First-principles data

Q: What does r2SCAN meta-GGA give for KLiBe$_2$Sb$_2$ (space group P$\bar{3}$m1) (lattice fixed to that of KLiBe$_2$As$_2$)?
A: The density of states N(E) averaged over approximately E$_F$ ± 0.2 eV is 0.072 states/eV per atom.

Task: estimate the SCAN result for CuCoS$_2$ (space group P2$_1$/m).
Answer: calculated E$_{gap}$ 0.6 eV

Q: What does HSE06 hybrid DFT give for InAlSb$_2$ (space group R3m) ([11$\bar{2}$0] axis strained uniaxially by +0.8%) (remark: without LO-TO splitting)?
A: The highest-frequency Γ mode without LO–TO splitting is 322 cm⁻¹.

Task: estimate the Stillinger-Weber (force field) result for CdZn3Te3S (space group Amm2).
Answer: polycrystalline shear wave velocity 2.129 km s⁻¹ and Debye temperature (elastic) 235.3 K

Task: estimate the DFT (PBEsol) result for chalcopyrite CuGaSe2 (space group I-42d) (-0.5% biaxial strain in the (100) plane).
Answer: average volume per atom 21 Å3/atom
Measurements on unstrained CuGaSe2 (I-42d) find a volume of 21.76 Å³/atom (293 K, diffraction).

Q: What does HSE06 hybrid DFT give for Y2Ir2In (space group Immm) (-1.5% biaxial strain in the (100) plane)?
A: The lowest zone-centre optic mode frequency (negative when imaginary) is 78.55 cm⁻¹.

Q: What does WC give for In$_2$Al$_2$N$_3$P (space group P3m1)?
A: The density of states N(E) averaged over approximately E$_F$ ± 0.2 eV is 0.164 states/eV per atom.

Task: estimate the DFT (PBEsol) result for Hg$_2$ZnSSe$_2$ (space group P3m1).
Answer: formation energy per atom -0.3 eV/atom